Calculated properties

Calculations on Hf₂TaNbSi₂ in Immm, no. 71 with HISS yield a calculated band gap of 0.00 eV. Calculations on SiS₂ in P3₂21, no. 154 with HSE yield a calculated band gap of 3.55 eV. Calculations on InHOSe in P21/m with HSE yield a calculated band gap of 1.77 eV. Calculations on LaLu3O6 in Pmn21 with r2SCANh yield a calculated band gap of 3.74 eV. With DFT-LDA, we obtain for ScIn₃GaN₅ in R3m, no. 160 a calculated band gap of 0.37 eV. Calculations on Ti₆Al₂C in Fm3̄m, no. 225 with HSE yield a calculated band gap of 0.00 eV. Calculations on 3R-TaS2 in R3m (+2% biaxial strain in the (0001) plane, other dimensions held) with r2SCAN+D3(BJ) yield a calculated band gap of 0.00 eV. With HSE, we obtain for TiHfCAs in P6₃mc, no. 186 (cell parameters taken from TiNbCAs) a calculated band gap of 0.00 eV. With SG4, we obtain for Zn2CdS2Se in Cmc21 a calculated band gap of 1.42 eV. With rev-vdW-DF2, we obtain for YAgSe₂ in P4̄2₁m, no. 113 a calculated band gap of 0.93 eV. With WC, we obtain for VCo₂ in Immm, no. 71 a calculated band gap of 0.00 eV. With HISS, we obtain for BaAgZn₂ in R3m, no. 160 a calculated band gap of 0.00 eV. With HSE, we obtain for GaBP2 in Cm a calculated band gap of 1.67 eV. Calculations on Li₂CdI₄ in P4̄2m, no. 111 (under biaxial strain of +2.4% in the (001) plane) with B1WC yield a calculated band gap of 3.59 eV. With HSE, we obtain for CaAg2Te2 in P-3m1 a calculated band gap of 1.79 eV. With LC-ωPBE, we obtain for MgCu₂HfTe₄ in I4̄2m, no. 121 a calculated band gap of 6.27 eV. With PBEsol+DMFT, we obtain for Pd3Al in P4/mbm a calculated band gap of 0.00 eV. With EV93, we obtain for ordered Mg₀.₅Zn₀.₅Te in P4̄m2, no. 115 a calculated band gap of 2.18 eV. Calculations on GeC in P42/mnm with BLYP yield a calculated band gap of 2.04 eV. Calculations on BaCN₂ in R3̄m, no. 166 with DSH yield a calculated band gap of 5.38 eV. Calculations on rutile SnO₂ in P4₂/mnm, no. 136 (uniaxially strained by +2.4% along [001]) with r2SCANh yield a calculated band gap of 2.45 eV. As measured, unstrained SnO2 (P42/mnm) has a band gap of 3.5 eV (approximate). Calculations on Ca₃SnSe₄ in Pm3̄m, no. 221 with GGA-PBEsol (remark: doubtful: the gap is so narrow that the bands may be crossed or inverted) yield a calculated band gap of 0.08 eV. Calculations on Rb₂GeF₂Cl₄ in C2/m, no. 12 with HSE yield a calculated band gap of 4.75 eV. Calculations on Ca₂AuO₂Br in R3̄m, no. 166 (under biaxial strain of -1.5% in the (0001) plane) with DFT-LDA yield a calculated band gap of 2.96 eV. Calculations on Zn₂Si in Fm3̄m, no. 225 (under biaxial strain of +2% in the (001) plane) with HSE yield a calculated band gap of 0.00 eV. Calculations on GeSi₁₁ in P3m1, no. 156 with HISS yield a calculated band gap of 1.17 eV. Calculations on ordered GaP₀.₆As₀.₄ in I4̄m2, no. 119 with PBE0 yield a calculated band gap of 2.68 eV. As measured, GaP0.6As0.4 (alloy, F-43m) has a band gap of 2.1 eV (300 K). Calculations on ScBi₃S₆ in R3̄, no. 148 with DD-PBE0 yield a calculated band gap of 2.38 eV. With HSE, we obtain for BeZn₂Se₃ in P3m1, no. 156 (at 1 GPa) a calculated band gap of 3.02 eV. With GGA-PBEsol, we obtain for Zr₂AgAuZn₂ in P6̄m2, no. 187 a calculated band gap of 0.00 eV. Calculations on Rb2TlInBr4 in P2/m with GW (G0W0@r2SCAN) yield a calculated band gap of 4.59 eV. Calculations on VMo₅Ge₂ in P4̄m2, no. 115 (cell parameters taken from TiMo₅Ge₂) with HSE yield a calculated band gap of 0.00 eV.